Computed values

Crystal & Symmetry & Case & Method & Cell volume per atom [Å^3/atom] & experimental value \\
\hline
Ti5Re21Si3 & R3m & - & r2SCAN & 14.8 & - \\
HfGe & Cmcm & - & r2SCAN & 18.1 & - \\
Zr$_{6}$In$_{3}$C$_{4}$ & P6$_{3}$/mmc & spin polarisation off & r2SCAN & 17.1 & - \\
Sc$_{10}$V$_{4}$O$_{25}$ & I-4 & - & r2SCAN+U & 11.0 & - \\
Ag$_{7}$Nb$_{8}$O$_{24}$ & R3 & - & r2SCAN & 13.6 & - \\
B$_{37}$N$_{35}$ & Cm & - & r2SCAN & 9.4 & - \\
KThIr3Ge3 & P4/nmm & - & r2SCAN+rVV10 & 20.2 & - \\
Mg3Al2Si3O12 & Ia-3d & - & r2SCAN & 9.3 & volume = 9.36 Å³/atom (100 K, diffraction) \\